{"formula": "zinc-blende ZnS", "sg": "F-43m", "xc": "PET-OMat-S (machine-learned potential)", "cell volume per atom [Å3/atom]": 20.2, "experiment": "volume = 19.78 Å³/atom (diffraction)"}
{"formula": "SiO2", "sg": "P6222", "case": "(10-10) plane strained biaxially by +0.8%", "xc": "HSE06@PBE", "calculated Eg (direct) [eV]": 7.510, "experiment": "unstrained SiO2 (P42/mnm): optical gap = 8.75 eV (single crystal, 290 K, optical absorption threshold)"}
{"formula": "Ta2NbMoCo8 intermetallic", "sg": "P3m1", "case": "-1.6% axial strain in the [0001] direction", "xc": "GGA-PBE", "cell volume per atom [Å3/atom]": 12.5}
{"formula": "Nb2O5", "sg": "Pmmn", "xc": "r²SCAN", "heat of formation [eV per atom]": -2.94, "experiment": "Nb2O5 (monoclinic): formation enthalpy = -1897 kJ/mol, or -2.809 eV/atom (298 K)"}
{"formula": "As2Se3", "case": "sheet, on the lattice of As2S3", "xc": "GGA-PBE", "electron affinity χ [eV]": 3.79}
{"formula": "W4SSe6Te", "sg": "Cm", "case": "(100) plane strained biaxially by -0.75%", "xc": "GFN1-xTB (tight binding)", "hole eff. mass (directional harmonic avg.) [m0]": 0.966, "E(ε) − E(0) [meV atom⁻¹]": 1.284, "direction-averaged in-plane stress σip (positive for tension) [GPa]": -1.503}
{"formula": "Sn4C3Ge", "sg": "P3m1", "xc": "DFT-LDA", "remark": "doubtful: it includes the strain energy of another functional's geometry", "heat of formation [eV per atom]": 0.90}
{"formula": "strontium calcium copper antimonide SrCaCu2Sb2", "sg": "P-3m1", "xc": "GGA-PBE", "cell volume per atom [Å3/atom]": 25.1}